Computed values

* double perovskite Sr<sub>2</sub>LuNbO<sub>6</sub>: HSE calculated bandgap energy 4.95 eV
* monoclinic Li<sub>2</sub>CO<sub>3</sub>: DD-r²SCANH calculated bandgap energy 10.44 eV; vs experimental value: optical gap = 7.5 eV (roughly, between 7.1 and 7.6 eV by the onset's assumed shape, at 295 K, by reflection electron energy loss spectroscopy)
* MgCrSi<sub>2</sub>O<sub>6</sub> [C2/c]: r²SCAN+U+rVV10 calculated bandgap energy 1.94 eV
* AgSbS<sub>2</sub> [Fd-3m]: HSE calculated bandgap energy 0.92 eV; vs experimental value: AgSbS2 (phase not stated): band gap = 1.73 eV
* KLa<sub>2</sub>NiO<sub>5</sub> [P2<sub>1</sub>/c]: r²SCANh calculated bandgap energy 1.97 eV
* Rb<sub>2</sub>CuSb [Cmcm]: an optimally tuned hybrid with spin-orbit coupling calculated bandgap energy 2.35 eV
* CsAgS [Cmcm]: HSE calculated bandgap energy 2.95 eV
* double perovskite Na<sub>2</sub>TiTeO<sub>6</sub>: HSE calculated bandgap energy 3.61 eV